Calculations on AlCl2F in Immm, no. 71 with HSE06 yield a computed min. direct gap of 6.94 eV and a bandgap calculated with spin–orbit coupling (SOC) of 6.90 eV.
Calculations on Fr2CoS2 in Ibam, no. 72 with HSE06 yield a computed min. direct gap of 3.12 eV and a bandgap calculated with spin–orbit coupling (SOC) of 3.11 eV.
Calculations on Ba3TaO6 in C2/m, no. 12 with HSE06 yield a computed min. direct gap of 0.37 eV.
With r²SCAN+U+rVV10, we obtain for Cs2InCrCl6 in Fm-3m, no. 225 a computed min. direct gap of 1.08 eV.
Calculations on LiCdPO4 in Pna21, no. 33 with r2SCAN yield a computed min. direct gap of 4.07 eV.
Calculations on Rb3Np3ZrS8 in R-3m, no. 166 with HSE06 yield a computed min. direct gap of 0.95 eV.
Calculations on MgTiF6 in R-3, no. 148 with r2SCAN yield a computed min. direct gap of 5.35 eV.
With HSE06, we obtain for KTlSnF6 in P-31c, no. 163 a computed min. direct gap of 5.74 eV, a bandgap calculated with spin–orbit coupling (SOC) of 5.46 eV and a computed spin-orbit-corrected direct band-gap energy of 5.60 eV.
With HSE06, we obtain for Lu2MoO6 in I-42m, no. 121 a computed min. direct gap of 5.11 eV, a bandgap calculated with spin–orbit coupling (SOC) of 4.84 eV and a computed spin-orbit-corrected direct band-gap energy of 5.08 eV.
Calculations on Fe2RhBr8 in Cm with r²SCAN+U+rVV10 yield a computed min. direct gap of 1.11 eV.
With HSE06, we obtain for Mg2Al2Te5 in P-3m1, no. 164 a computed min. direct gap of 1.52 eV, a bandgap calculated with spin–orbit coupling (SOC) of 1.15 eV and a computed spin-orbit-corrected direct band-gap energy of 1.24 eV.
With HSE06, we obtain for AuScTe2 in P-421m, no. 113 a computed min. direct gap of 0.70 eV, a bandgap calculated with spin–orbit coupling (SOC) of 0.46 eV and a computed spin-orbit-corrected direct band-gap energy of 0.48 eV.
With HSE06, we obtain for Ba6Bi2PN in P21/c, no. 14 a computed min. direct gap of 1.19 eV, a bandgap calculated with spin–orbit coupling (SOC) of 1.11 eV and a computed spin-orbit-corrected direct band-gap energy of 1.11 eV.
Calculations on C18H24N2O10S2 in P-1, no. 2 with HSE06 yield a computed min. direct gap of 3.95 eV and a bandgap calculated with spin–orbit coupling (SOC) of 3.95 eV.
Calculations on Sr2ZnSbAs in Cmc21, no. 36 with r²SCAN+rVV10 yield a computed min. direct gap of 0.48 eV and a bandgap calculated with spin–orbit coupling (SOC) of 0.42 eV.
Calculations on SrZnO2 in I-42d, no. 122 with HSE06 yield a computed min. direct gap of 3.57 eV and a bandgap calculated with spin–orbit coupling (SOC) of 3.57 eV. When SrZnO2 (Pnma) is measured, the band gap is 3.95 eV (nanostructure, optical absorption edge).
Calculations on Ag2HgGeSe2S2 in C2, no. 5 with HSE06 yield a computed min. direct gap of 1.08 eV, a bandgap calculated with spin–orbit coupling (SOC) of 1.04 eV and a computed spin-orbit-corrected direct band-gap energy of 1.04 eV.
With HSE06, we obtain for TlBaUBr6 in P-31c, no. 163 a computed min. direct gap of 2.96 eV.
Calculations on Ba2ScInTe5 in Cmc21, no. 36 with r²SCAN+rVV10 yield a computed min. direct gap of 1.16 eV and a bandgap calculated with spin–orbit coupling (SOC) of 0.92 eV.
Calculations on C7H7Cl5Ru in P-1, no. 2 with HSE06 yield a computed min. direct gap of 3.57 eV and a bandgap calculated with spin–orbit coupling (SOC) of 3.56 eV.
With r²SCAN+U, we obtain for MgFeGa4O8 in Cm, no. 8 a computed min. direct gap of 0.65 eV.
With HSE06, we obtain for MgSnSi2O6 in C2/c a computed min. direct gap of 4.30 eV, a bandgap calculated with spin–orbit coupling (SOC) of 4.22 eV and a computed spin-orbit-corrected direct band-gap energy of 4.29 eV.
With HSE06, we obtain for AgAsSe in Pnma, no. 62 a computed min. direct gap of 0.10 eV and a bandgap calculated with spin–orbit coupling (SOC) of 0.00 eV.
With HSE06, we obtain for CdPaF6 in Fm-3m, no. 225 a computed min. direct gap of 2.85 eV.